First-principles data

Nb₈AsP₇ (space group C2, no. 5), -0.75% biaxial strain in the (001) plane by DFT (PBE) -> average volume per atom 16.0 Å³ per atom
Li₂PdIn (space group F4̄3m, no. 216), +1% uniaxial strain along [111] by DFT (PBE) -> average volume per atom 16.5 Å³ per atom
antiperovskite MgCo₃C by DFT (PBE) -> average volume per atom 10.7 Å³ per atom
chromium(III) telluride (space group R3̄, no. 148), +1.2% uniaxial strain along [0001] by DFT (LDA) -> average volume per atom 21.9 Å³ per atom [expt.: unstrained Cr2Te3 (P-31c): volume 24.27 Å³/atom (diffraction)]